Compound & Symmetry & Case & experiment & Functional & Remark & Result \\
\hline
SrBiSbO$_{6}$ & P312 & (11$\bar{2}$0) slab, d$_{slab}$ = 8.2 Å & - & DFT (PBEsol) & - & average nearest-neighbor distance 2.031 angstrom; distance between the top and bottom atomic planes of the slab 7.527 angstrom; shortest interatomic distance 1.857 angstrom \\
cubic SiP$_{2}$ & - & (001) slab, d$_{slab}$ = 11.4 Å & - & optB88-vdW & doubtful: it includes the strain energy of another functional's geometry & E$_{surf}$ 0.69 J m-2 \\
CsRbAg$_{4}$I$_{6}$ & Amm2 & - & - & PET-OMAD-S (machine-learned potential) & - & incompressibility 10 GPa \\
In$_{2}$GaSb$_{3}$ & Cm & - & - & DFT (r2SCAN) & - & lattice parameter along the a axis 7.855 angstrom; lattice parameter b 13.61 angstrom; length of lattice vector c 4.528 angstrom \\
Zn$_{2}$GaAl$_{3}$O$_{8}$ & Cm & neutral vacancy on the Al sublattice (site 2 of 3), periodic cell with 28 atoms & - & vdW-DF2 & doubtful: the moment doesn't fit the electron count, so bands are partly filled on this k-mesh & total spin magnetic moment of the cell 2.771 μ_B; maximum spin magnetic moment on a single atom 0.465 μ_B \\
cadmoselite (CdSe) & - & (10$\bar{1}$0) slab, d$_{slab}$ = 14.9 Å & - & DFT-LDA & doubtful: it includes the strain energy of another functional's geometry & E$_{surf}$ 0.38 J m-2 \\
Al$_{5}$N$_{2}$P$_{2}$As & R3m & neutral interstitial Cu, periodic cell with 30 atoms & - & DFT (PBEsol) & - & average DOS within approximately ±0.4 eV of the Fermi level 0.143 states/eV per atom \\
WC-type MoN & P-6m2 & (11-20) surface, 4.3 Å film & MoN (phase not stated): work function = 5.33 eV (capacitor top electrode material) & PW91 & - & vacuum work function 4.16 eV \\
SnSi5C6 & P3m1 & neutral C vacancy (site 3 of 6), 48-atom cell & - & DFT-LDA & doubtful: the moment doesn't fit the electron count, so bands are partly filled on this k-mesh & total spin magnetic moment of the cell 0.867 μ_B; maximum spin magnetic moment on a single atom 0.353 μ_B \\
vacancy-ordered double perovskite Rb2TeCl6 & Fm-3m & (111) surface, 12.2 Å film & - & DFT-LDA & - & calculated E$_{g}$^dir 2.667 eV \\
InAl$_{2}$N$_{2}$P & P3m1 & - & - & DFT (PBEsol) & - & average DOS within approximately ±0.4 eV of the Fermi level 0.080 states/eV per atom \\
PtS$_{2}$ & P$\bar{3}$m1 & 2D sheet, 1-layer & PtS2 (P-3m1): optical gap = 1.6 eV (nanostructure, 1 layer) & rev-vdW-DF2 & - & calculated E$_{gap}$ 1.80 eV \\